- Ca2Zn5O7 (R3m): DFT-PBEsol average electron effective mass 0.23 m_0
- monoclinic CdZn₃W₄S₁₆ (P2): DFT-PBEsol volume per atom 19.6 Å3/atom
- cubic VW (Fd-3m), 2 + 2 superlattice: DFT-r2SCAN intrinsic resistivity at 300 K 8.9 μΩ·cm
- trigonal RbAg₃Te₂ (P-3m1): DFT (LDA) (remark: doubtful: it relaxed to a cell whose proportions differ from the given one's by over 8%) incompressibility 22 GPa
- rhombohedral SrTaN₂ (R-3m): DFT-r2SCAN (remark: without LO-TO splitting) highest Γ-point phonon frequency 596 cm⁻¹
- Cd2GaPN4 (Pmn21): DFT-r2SCAN (remark: without LO-TO splitting) highest Γ-point phonon frequency 935 cm⁻¹
- tetragonal SrMg₆In₂ (P4/mmm): DFT-r2SCAN mass per unit volume 3.312 g/cc, average nearest-neighbor distance 3.030 angstrom, unit-cell parameter a 4.679 angstrom, cell parameter along the c axis 10.61 angstrom, average nearest-neighbor distance around In (CN = 5) 2.893 angstrom
- MgInAlTe4 (I-4): rev-vdW-DF2 volume per atom 34.3 Å3/atom
- tetragonal LiSrAs (P4/nmm): GAM volume per atom 24.9 Å3/atom [measured: LiSrAs (Pnma): volume = 23.13 Å³/atom (295 K, diffraction)]
- A15 Ti₃Ir: r²SCAN+SOC volume per atom 15.6 Å3/atom [measured: volume = 15.71 Å³/atom (diffraction)]
- orthorhombic ZnHfO₃ (Amm2): DFT-HSE06 calculated minimum vertical band gap 4.449 eV
- tetragonal FeCu₄S₄ (I-42m), +2% uniaxial strain along [001]: DFT-HSE06 net magnetic moment μ 0.44 Bohr magnetons per atom
- orthorhombic Sc₃Sb₂Se (Immm), -1.2% uniaxial strain along [100]: DFT-r2SCAN (remark: without LO-TO splitting) highest Γ-point phonon frequency 241 cm⁻¹
- BaCa2SeO6 (R-3), -2% biaxial strain in the (0001) plane: r²SCAN+D4 one-third of the trace of the high-frequency dielectric tensor 3.568, orientationally averaged refractive index in the long-wavelength limit 1.889, ne − no -0.012
- hexagonal HfZr₅N₆ (P-6m2): r²SCAN-L volume per atom 12.0 Å3/atom
- hexagonal Ta₄InC₂P (P-6m2): LAK formation energy from the elements -0.60 eV per atom
- Sn2Si2Ge (R3m): rev-vdW-DF2 volume per atom 26.9 Å3/atom
- double perovskite Ba₂ScNbO₆: r²SCAN+D3(BJ)-ATM frequency of the lowest Γ-point optical mode (negative values denote imaginary frequencies) 109.1 cm⁻¹, one-third of the trace of the high-frequency dielectric tensor 4.758, orientationally averaged refractive index in the long-wavelength limit 2.181, ne − no 0.000
- elpasolite Cs₂NaScBr₆: sX-LDA calculated minimum vertical band gap 4.351 eV
- cubic CuRh₃Al₄ (Im-3m): HISS volume per atom 13.0 Å3/atom
- orthorhombic IrPtCuAl (Pmmm): DFT-PBEsol formation energy from the elements -0.51 eV per atom
- orthorhombic Sn₂Si (Imma): r²SCAN-L mean density of states in a window of roughly ±0.2 eV centred on EF 0.087 states/eV per atom
- monoclinic TaW₃ (P2/m): EAM (force field) frequency of the lowest Γ-point optical mode (negative values denote imaginary frequencies) 105.4 cm⁻¹
- CrB-type YGe (Cmcm): PET-OMat-S (machine-learned potential) (remark: without LO-TO splitting) highest Γ-point phonon frequency 203 cm⁻¹